First-principles data

Li₃SrAlTe₄ in P4̄3m / PBE / mean atomic volume: 31.8 Å³ per atom
WMoN₂ in Imm2 / r2SCAN / mean atomic volume: 10.1 Å³ per atom
In₄P₃Sb in Amm2, [010] axis strained uniaxially by -1.2% / GFN1-xTB (tight binding) / mean atomic volume: 28.1 Å³ per atom
Ta₄CrC₅ in R3̄m / PBEsol / mean atomic volume: 10.5 Å³ per atom
GeSi11 in Cm / PBEsol / mean atomic volume: 20.2 Å³ per atom
AlBN2 in P-6m2, at 2 GPa / rVV10 / mean atomic volume: 11.9 Å³ per atom
CoNiTe₂ in R3̄m / vdW-DF / mean atomic volume: 20.2 Å³ per atom
Ga₄TeSe₂S in P3m1, 0% unlike-species pairs, P3m1 ordering / PBE+D3(BJ) / mean atomic volume: 25.0 Å³ per atom
zirconium diselenide in Fm3̄m / PET-MAD-S 1.6 (machine-learned potential) / mean atomic volume: 23.8 Å³ per atom
antiperovskite Ti₃AlN / PET-OMat-S (machine-learned potential) / mean atomic volume: 14.1 Å³ per atom
In₃AlBi₄ in P3m1 / RPBE / mean atomic volume: 40.1 Å³ per atom
Ni₃Cu₃Sn₂ in Pmm2, at 6 GPa / PET-OMat-S (machine-learned potential) / mean atomic volume: 13.0 Å³ per atom
stannite Cu₂HgSiTe₄ in I4̄2m, [110] axis strained uniaxially by +0.75% / PW91 / mean atomic volume: 28.8 Å³ per atom
PdPtGe in Pm, biaxial ε∥ = -1.6%, (010) plane / PET-OMAD-S (machine-learned potential) / mean atomic volume: 14.9 Å³ per atom
Pb2SnTiO6 in Pmm2 / PBE / mean atomic volume: 13.7 Å³ per atom
w-BN in P63mc, -1% uniaxial strain along [1-100] / PBEsol / mean atomic volume: 5.9 Å³ per atom; vs experiment: unstrained BN (F-43m): volume = 5.91 Å³/atom (diffraction)
HfZrNb₂O₈ in Pmm2, at 7.5 GPa / PBEsol / mean atomic volume: 10.3 Å³ per atom
Li2TaNbO6 in R-3, +3% uniaxial strain along [0001] / PBE / mean atomic volume: 11.0 Å³ per atom
Mo in Im-3m / EAM (force field) / mean atomic volume: 15.6 Å³ per atom; vs experiment: volume = 15.57 Å³/atom (diffraction)
Ag2Cu3AuSn2 in Pm / PBE / mean atomic volume: 17.0 Å³ per atom
Cs₂CrGe₃O₉ in P1̄ / PBE+U / mean atomic volume: 15.8 Å³ per atom
NbSSe in P3̄m1 / LDA / mean atomic volume: 19.5 Å³ per atom
rock-salt scandium nitride / RPBE / mean atomic volume: 11.7 Å³ per atom; vs experiment: volume = 11.46 Å³/atom (diffraction)
GeSi₅C₅Sn in R3, biaxial ε∥ = -2%, (0001) plane / PBE / mean atomic volume: 12.4 Å³ per atom
Zr₈N₅ in P4̄m2 / PBEsol / mean atomic volume: 14.6 Å³ per atom
GeCrTe₃ in R3̄, biaxial ε∥ = -1%, (0001) plane / SevenNet-l3i5+D3(BJ) (machine-learned potential) / mean atomic volume: 26.9 Å³ per atom; vs experiment: unstrained GeCrTe3 (R-3): volume = 27.36 Å³/atom (270 K, diffraction)
palladium diselenide in Pa3̄, biaxial ε∥ = -1.5%, (111) plane / MACE-MPA-0 (machine-learned potential) / mean atomic volume: 20.1 Å³ per atom; vs experiment: unstrained PdSe2 (Pbca): volume = 21.20 Å³/atom (diffraction)
Cd3SeTe2 in P3m1, -3.6% uniaxial strain along [0001] / vdW-DF2 / mean atomic volume: 37.1 Å³ per atom
2H-SiC in P63mc, -3% uniaxial strain along [1-100] / MEAM (force field) / mean atomic volume: 10.2 Å³ per atom; vs experiment: unstrained SiC (P63mc): volume = 10.34 Å³/atom (diffraction)
WC-type tungsten mononitride, [112̄0] axis strained uniaxially by +1.5% / r2SCAN / mean atomic volume: 10.3 Å³ per atom; vs experiment: unstrained WN (P-6m2): volume = 10.23 Å³/atom (diffraction)
delta1-molybdenum mononitride, biaxial ε∥ = +1.6%, (0001) plane / rSCAN / mean atomic volume: 10.3 Å³ per atom; vs experiment: unstrained MoN (P63mc): volume = 10.01 Å³/atom (diffraction)
TiTaWSi₆ in P2, [001] axis strained uniaxially by +1.5% / PBEsol / mean atomic volume: 13.9 Å³ per atom